Q: What does HSE06 on r2SCAN geometries give for an O atom (bonded to 4 In at 2.12 to 2.25 Å) in indium gallium oxide (amorphous, 3 In per 1 Ga) (pristine structure from quench run 3) (remark: such values missed their lab check; a learned potential made the glass; the sign means little, as η is near 1)?
A: The ¹⁷O quadrupolar coupling constant C_Q is -1.53 MHz.

Q: What does RPBE give for the Σ89 (13 3 0)[001] symmetric tilt grain boundary in bcc W (remark: the same calculation in r2SCAN missed its lab check)?
A: The γ<sub>GB</sub> is 2.385 J m-2.

Task: estimate the r2SCAN-D4//ωB97X-D3(BJ) result for the gas-phase dissociation Ga(NMe3) → Ga + NMe3 (remark: not checked against measurements).
Answer: bond strength (BDE, 0 K) 0.58 eV

Task: estimate the harmonic transition-state theory on r2SCAN+rVV10//rev-vdW-DF2 result for the dissociation of MoO<sub>2</sub>Cl<sub>2</sub>* into MoO<sub>2</sub>Cl* and Cl* on Si-terminated hexagonal MoSi<sub>2</sub>(10-11) (remark: the same calculation in rev-vdW-DF2 missed its lab check on barriers).
Answer: log₁₀ of the forward rate constant k<sub>f</sub> (s⁻¹) at 200 °C 10.8, log₁₀ of the forward rate constant k<sub>f</sub> (s⁻¹) at 300 °C 11.1, log₁₀ of the forward rate constant k<sub>f</sub> (s⁻¹) at 400 °C 11.3, log10 of the reverse rate constant in s⁻¹ at 300 °C, per site at unit coverages 6.7 and common logarithm of the reaction probability per molecule striking the surface from the gas at 300 °C 0.0

Task: estimate the transition-state theory on PBE0-D3(BJ) result for the gas-phase reaction AlMe2(OtBu) → AlMe2(OH) + Me2C=CH2 (remark: not checked against measurements).
Answer: log10 k∞ (s⁻¹) at 200 °C -13.9, log10 k∞ (s⁻¹) at 300 °C -9.1 and log10 k∞ (s⁻¹) at 400 °C -5.7

Task: estimate the HSE06 (partly with r2SCAN force constants) + T-matrix and Boltzmann transport result for Ru replacing Ga in alpha-GaN (charge state +1, free-carrier scattering neglected, directionally averaged) (remark: the same calculation in r2SCAN missed its lab check on dopants that give free carriers; the defect's scattering is probably a little low; from a small supercell, whose images affect the defect strongly).
Answer: lattice thermal conductivity (LTC) with 1 × 10^17 defects/cm^3 at T = 300 K 238 W/m·K, lattice thermal conductivity at 300 K for a defect concentration of 1 × 10¹⁸ cm⁻³ 236 W/m·K, 300 K lattice thermal conductivity at a defect density of 1E19 cm-3 219 W/m·K, phonon thermal conductivity at 300 K and a defect density of 1 × 10²⁰ cm⁻³ 149 W/m·K and k<sub>L</sub> (300 K, defect conc. 1e21 cm⁻³) 68.5 W/m·K

Q: What does PBE0-D3(BJ)//ωB97X-D3(BJ) give for the gas-phase ligand exchange Ir(C2H4)2Cp + AlCl3 → Ir(C2H4)2Cl + AlCpCl2 (remark: not checked against measurements)?
A: The 298 K reaction enthalpy is 159.7 kJ mol⁻¹.

Q: What does DFT-LDA give for w-AlN:La with La at 16.7% of cation sites ((0001) film, equibiaxial strain -1%, one SQS realization, cell contents Al<sub>40</sub>La<sub>8</sub>N<sub>48</sub>) (remark: the same calculation in r2SCAN+rVV10 missed its lab check)?
A: The ordinary component of the high-frequency dielectric tensor, E ⊥ c is 5.57 and the ε<sub>∞</sub> parallel to c is 5.72.

Task: estimate the DFT (PBEsol) result for W on Al's site in a stack of amorphous Al2O3 between W(110) electrodes with 6.2 more O per nm² (2.4 Å from the electrode's outermost atomic layer at interface 1, bonded to 4 O, 8.8×10¹³ cm⁻²) (remark: one site in one model; includes another atom's leaving its site).
Answer: defect-to-electrode electron transfer (Bader charge analysis) 0.48 and charge state of the W atom by Bader charge partitioning 1.87 e

Task: estimate the DFT (r2SCAN) result for a N vacancy neighboring an interstitial H atom in beta-Si<sub>3</sub>N<sub>4</sub> (No. 176) (net charge +2, on the nitrogen lattice site with 3 N–Si bonds of 1.73 Å).
Answer: Si Bader charge averaged over 2 atoms located 1.8 Å from the center of the defect 2.95 e, Bader charge on a single Si atom at 2.5 Å from the defect centre 2.96 e, Bader charge on a single N atom at 2.7 Å from the defect centre -2.30 e, N Bader charge averaged over 7 atoms located 2.8 Å from the center of the defect -2.30 e, N Bader charge averaged over 3 atoms located 3.0 Å from the center of the defect -2.30 e and Bader charge on a single Si atom at 3.3 Å from the defect centre 3.09 e

Task: estimate the r2SCAN+rVV10 result for the previously adsorbate-free (100) face of MgO loaded with 8.5 HF per square nanometer (in-plane supercell area: 1.41 nm2) (remark: a rebuilt layer, which a real surface needn't reach; from a provisional projection).
Answer: mean O–Mg back-bond ICOHP on the unmodified surface (bonds that stay intact, surface O later lifted and bonded to 2 added H) -1.41 eV and ICOHP_avg of retained O–Mg back bonds following the modification step (lifted surface O coordinated by 2 introduced H) -1.39 eV

Task: estimate the rev-vdW-DF2 result for the reaction H<sub>2</sub>O* + F* → HF* + OH* on Si-terminated tetragonal WSi<sub>2</sub>(112) (remark: this method missed its lab check; the surface itself rearranges).
Answer: barrier height from the separately adsorbed reactants 0.56 eV

Task: estimate the DFT (r2SCAN) result for w-GaN:Sc with Sc at 41.7% of cation sites ((0001) epitaxial film, biaxial strain of +1%, alloy modelled by one Ga<sub>28</sub>Sc<sub>20</sub>N<sub>48</sub> SQS, spatially uniform P reversal passing through hexagonal BN-like layers) (remark: the same calculation in r2SCAN+rVV10 missed its lab check; real films switch at far lower fields).
Answer: intrinsic switching field from the maximum slope of the energy path, forward 18.2 MV/cm and ideal coercive field from the steepest point of the switching energy profile, backward 18.3 MV/cm

Task: estimate the DFT (r2SCAN) result for an O atom (bonded to 1 In, 1 Ga and 1 Zn; 3.66 Å from the defect) at interstitial H (charge -1; as a hydroxyl; nearest metals Ga at 2.3 Å, Zn at 2.4 Å, In at 2.6 Å, Zn at 2.9 Å and In at 3.0 Å) in InGaZnO<sub>4</sub> (amorphous, low density, 4.75 g/cm³) (remark: such values missed their lab check; a learned potential made the glass; metals trap two of the electrons, and in HSE06 such forms are almost never as stable as charge +1).
Answer: ¹⁷O quadrupolar coupling constant C_Q 3.11 MHz and EFG asymmetry parameter η 0.67

Q: What does PBEsol + Boltzmann transport with a constant mean free path give for LaCoGe<sub>3</sub> (No. 107) (r2SCAN-optimized geometry) (remark: the same calculation in r2SCAN missed its lab check)?
A: The apparent carrier density 1/(e·abs(⟨R<sub>H</sub>⟩)) at 295 K is 4.79 ×10²² cm⁻³ and the μ<sub>H</sub>(295 K) per nm of mean free path is 0.635 cm² V⁻¹ s⁻¹.

Q: What does r2SCAN+rVV10 give for a C atom (bonded to 2 H, C and In; one of 2 alike) of gaseous (bis(trimethylsilyl)amido)diethylindium (InEt2(hmds)) (molecule in vacuo)?
A: The carbon–hydrogen bond length is 1.09 Å, the carbon–carbon bond length is 1.52 Å and the carbon–indium bond length is 2.17 Å.

Q: What does one-shot HSE06 on r2SCAN+rVV10 orbitals and geometries give for a t-ZrO<sub>2</sub> (112) slab in vacuum (P42/nmc, 8 cation layers) (indexed with a = 3.6 Å, b = 3.6 Å, c = 5.2 Å, O adatoms in a peroxo configuration, 1 per 37 Å² cell on each face) (remark: not checked against measurements; the k-mesh can miss a band edge)?
A: The electron affinity (EA) based on the bulk conduction band edge, averaged over the top and bottom surfaces is 2.38 eV.

Task: estimate the rev-vdW-DF2//r2SCAN+rVV10 result for the reaction O-H* + MoO2Cl2 → O-MoO2Cl* + HCl at a full inhibitor layer of (dimethylamino)trimethylsilane (bound by SiMe3(NMe2) + H* → SiC3H9* + C2H7N; 3.9 per nm²) on amorphous Ta<sub>2</sub>O<sub>5</sub> with 4.7 OH/nm² (1.27 nm² periodic slab model) (remark: not checked against measurements; from a constrained structure, not a true saddle; one patch of a glass that a learned potential made; the constraint may raise the top; the slab has a lower form; the true top may be higher).
Answer: apparent barrier (transition state vs. separated reactants) 2.37 eV, surface reaction barrier starting from the adsorbed state 2.72 eV and change in transition-state energy due to the inhibitor (inhibited − uninhibited, most favorable site on each) 3.50 eV

Q: What does DFT (r2SCAN) give for an H atom (neighbours Zn at 1.69 Å (which has 4 O), In at 2.20 Å (5 O); nearest O at 2.42 and 2.42 Å) with the most spin in its sphere at interstitial H (charge 0; as H on metal; nearest metals Zn at 1.7 Å, In at 2.2 Å, Zn at 2.6 Å, Ga at 3.0 Å and Ga at 3.2 Å) in amorphous phase of In-Ga-Zn-O with 5:1:3 cation stoichiometry (remark: a learned potential made the glass; the structure isn't a minimum in HSE06; this form is never the stable one in HSE06)?
A: The site-projected s spin magnetisation (PAW sphere) is 0.222 electrons.

Q: What does r2SCAN-D4//ωB97X-D3(BJ) give for gaseous PMe2(OtBu) (name: (tert-butoxy)dimethylphosphine) (remark: not checked against measurements)?
A: The vertical ionization energy is 7.97 eV and the AIE is 7.21 eV.

Task: estimate the DFT (PBEsol) result for zinc-blende-type Al<sub>0.75</sub>Sc<sub>0.25</sub>N alloyed with Lu at a cation fraction of 12.5% (fully relaxed, single Al<sub>30</sub>Sc<sub>12</sub>Lu<sub>6</sub>N<sub>48</sub> SQS) (remark: not checked against measurements).
Answer: E − E<sub>wz</sub> 115.9 meV per formula unit

In the lab, YMg (Pm-3m) shows a = 3.796 Å (experiment quoted from Pearson's Handbook).
Q: What does RPBE give for B2 YMg (No. 221)?
A: The a is 3.847 Å.

Q: What does r2SCAN+rVV10 give for bare Ru(0001) following chlorine adsorption, 15.9 × 10¹⁴ cm⁻² Cl added (in-plane supercell area: 0.76 nm2) (remark: a rebuilt layer, which a real surface needn't reach)?
A: The ⟨q<sub>Bader</sub>⟩ before modification, lifted surface Ru bonded to 6 added Cl is -0.06 e and the post-modification mean Bader charge, lifted surface Ru bonded to 6 added Cl is 1.34 e.

Task: estimate the DFT (r2SCAN) result for a native Si interstitial in TiSi<sub>2</sub> (No. 63) (in an interstitial hole (non-split), lowest formation energy among the sites found).
Answer: point-defect relaxation volume from a 108-site supercell calculation 19.1 Å3

Task: estimate the DFT (PBEsol) result for B82-Zr2Al (P63/mmc) (r2SCAN structure).
Answer: resistivity–mean free path product for transport along a, constant-λ approximation 14.7 ×10⁻¹⁶ Ω m², resistivity–mean free path product for transport along c, constant-λ approximation 9.42 ×10⁻¹⁶ Ω m² and ρλ (constant λ, from direction-averaged σ) 12.4 ×10⁻¹⁶ Ω m²

Q: What does PBEsol on r2SCAN+rVV10 geometries give for a free-standing Hf<sub>0.5</sub>Zr<sub>0.5</sub>O<sub>2</sub> slab (parent phase: polar orthorhombic Pca21, orientation: (001), cation layers: 3) (polar c axis, layer-by-layer Hf/Zr ordering, coverage of 2 H<sub>2</sub>O on each face with 1 H⁺ relocated from the positive to the negative face, both per 26 Å²) (remark: not checked against measurements)?
A: The surface energy (mean of both faces, relative to the crystal and free H2O at 0 K) is -0.29 J m-2, the E<sub>rel</sub> w.r.t. monoclinic P21/c bulk and H<sub>2</sub>O(g) at 0 K is -101.9 meV per cation, the bulk energy of the parent phase with respect to monoclinic P21/c bulk is 55.8 meV per cation and the cumulative H<sub>2</sub>O adsorption energy per cell on the initially bare film (negative if energetically favoured) is -8.135 eV.

Task: estimate the ωB97M-V//PBE0-D3(BJ) result for the gas-phase reaction PdCl → Pd + Cl (remark: not checked against measurements).
Answer: bond-breaking enthalpy at 298 K 273.1 kJ mol⁻¹, Δ<sub>r</sub>G (298 K, 1 bar) 249 kJ mol⁻¹, Δ<sub>r</sub>G (500 K, 1 bar) 232 kJ mol⁻¹ and Δ<sub>r</sub>G (700 K, 1 bar) 215 kJ mol⁻¹

Q: What does PBEsol on HSE06 geometries give for a Ge vacancy neighboring a Si vacancy in zincblende SiGe (an ordered alloy, charge +1, spin 1/2, about Cs symmetry, nucleus: Si with 4 Ge at 2.39 to 2.42 Å, 3.94 Å from the atom with the most spin, mean of 2 alike) (remark: the isotropic part lacks core polarization)?
A: The A<sub>iso</sub>(²⁹Si) is -14.9 MHz and the ²⁹Si anisotropic HFCC A<sub>aniso</sub> (A∥ = A<sub>iso</sub> + 2A_aniso) is -2.20 MHz.

Task: estimate the PBEsol + Landauer transport result for the Ir-substituted (Al site) asymmetric 52.2° Σ75 (3 -4 0)/(2 -11 10) boundary in IrAl (CsCl type) (minimum-energy configuration among those tested, 1.49 antisite atoms/nm²) (remark: the same calculation in r2SCAN missed its lab check on pure metals' clean boundaries; a lower structure may exist; may not be converged).
Answer: resistance-area product 7.92 fΩ m², mean electron reflectivity 72.0 % and G/A (Landauer) 0.09100 ×10¹⁵ S/m²

Task: estimate the binary-encounter-Bethe (BEB) theory on Hartree-Fock orbitals with an ωB97M-V threshold result for gaseous Si(allyl)Me3 (name: (allyl)trimethylsilane) (remark: not checked against measurements).
Answer: electron-impact ionization rate constant (Maxwellian EEDF, T<sub>e</sub> = 2 eV) 4.4e-16 m³/s, electron-impact ionization rate constant (Maxwellian EEDF, T<sub>e</sub> = 3 eV) 3.5e-15 m³/s, electron-impact ionization rate constant (Maxwellian EEDF, T<sub>e</sub> = 5 eV) 2.4e-14 m³/s and electron-impact ionization rate constant (Maxwellian EEDF, T<sub>e</sub> = 10 eV) 1.3e-13 m³/s

Task: estimate the DFT (r2SCAN) result for NiAl (No. 221) ((110) biaxial tension, equal in-plane strains, zero out-of-plane normal stress).
Answer: frequency of the softest non-translational phonon mode in a small supercell under 10% biaxial strain (negative values denote imaginary modes) 0.52 THz

Task: estimate the HSE06 (partly with r2SCAN force constants) + T-matrix and Boltzmann transport result for H replacing Sb in cubic AlSb (1E20 defects/cm3 of charge -2, H shifted off its lattice site (interstitial-like, adjacent vacancy), phonon scattering by carriers not included) (remark: the same calculation in r2SCAN missed its lab check on dopants that give free carriers; from a small supercell, whose images affect the defect strongly; rough, as an atom is too loosely held to be harmonic).
Answer: lattice thermal conductivity at 300 K with defect scattering from the mass difference only 32.9 W/m·K